Calculated properties

At the HSE12 level, 4H-ZnS (P63mc) (+0.8% uniaxial strain along [0001]) shows a calculated minimum direct energy gap of 3.771 eV. When unstrained ZnS (4H, P63mc) is measured, the band gap is 3.85 eV.

At the GW (G0W0 from r2SCAN) level, CdHg2Zn2Se5 (I-4m2) shows a calculated minimum direct energy gap of 0.829 eV.

According to sX-LDA, trigonal Ge1 I1 Na1 O6 (P312) (-3% isotropic strain within the (0001) plane) has a calculated minimum direct energy gap of 6.122 eV, a total energy per atom referenced to zero strain of 28.59 meV atom⁻¹ and a direction-averaged in-plane stress σip (positive for tension) of -13.06 GPa.

According to hybrid DFT (HSE06), orthorhombic Al1 As3 In3 Sb1 (Pmm2) has a calculated minimum direct energy gap of 0.504 eV, a polycrystalline shear modulus in the Voigt-Reuss-Hill approximation of 30.73 GPa, a Young's modulus E in the Hill approximation of 78.17 GPa, a Hill-averaged Poisson ratio of 0.272, an empirically estimated Vickers hardness of 4.640 GPa and a longitudinal acoustic velocity (polycrystalline average) of 4.324 km/s.

According to hybrid DFT (HSE06), hexagonal CdS has a calculated minimum direct energy gap of 2.226 eV. When it is measured, the band gap is 2.4 eV (295 K).

According to r2SCAN+rVV10, tetragonal Li1 O4 Sb1 Zn1 (I-4) has a calculated minimum direct energy gap of 2.512 eV.

At the rMGGAC level, orthorhombic gallium aluminum nitride (GaAl2N3) (Immm) ([010] axis strained uniaxially by -2.4%) shows a calculated minimum direct energy gap of 4.408 eV. Experiment gives GaAl2N3 (alloy, P63mc) a band gap of 4.87 eV (film, optical transmittance and reflectance).

At the DD-RSH-CAM level, cubic lithium scandium carbide (LiScC) (F-43m) shows a calculated minimum direct energy gap of 1.658 eV.

According to optB88-vdW, trigonal magnesium zinc telluride (MgZn2Te3) (P3m1) has a calculated minimum direct energy gap of 1.193 eV.

According to sX-LDA, tetragonal cesium rubidium selenide (CsRbSe) (P4/nmm) has a calculated minimum direct energy gap of 2.399 eV and a directionally averaged hole effective mass (harmonic mean) of 1.325 m0.

At the DD-PBE0 level, zincite (ZnO) (-3% isotropic strain within the (10-10) plane) shows a calculated minimum direct energy gap of 2.962 eV. When unstrained ZnO (P63mc) is measured, the band gap is 3.2 eV (bulk).

According to DD-RSH-CAM, tetragonal yttrium scandium indium nitride (Y2ScInN4) (I4/mmm) (under 9 GPa) has a calculated minimum direct energy gap of 1.825 eV.

According to M05-2X, monoclinic aluminum vanadium oxide (AlVO4) (C2/m) has a calculated minimum direct energy gap of 7.324 eV.

At the HSE06+D3(BJ) level, orthorhombic In1 Sb1 Se3 (Cmc2_1) ([100] axis strained uniaxially by +1.5%) shows a calculated minimum direct energy gap of 1.347 eV. In the lab, unstrained In1 Sb1 Se3 (Pnma) shows a band gap of 0.92 eV (optical measurement).

According to hybrid DFT (HSE06), rhombohedral barium lanthanum tantalum oxide (Ba2LaTaO6) (R-3) (+2.4% [1-100] uniaxial strain, lateral dimensions fixed) has a calculated minimum direct energy gap of 5.158 eV and an axial stress under uniaxial loading (tensile positive) of 4.666 GPa.

At the hybrid DFT (HSE06) level, orthorhombic Al1 B1 N1 P1 (Pmc2_1) shows a calculated minimum direct energy gap of 1.929 eV.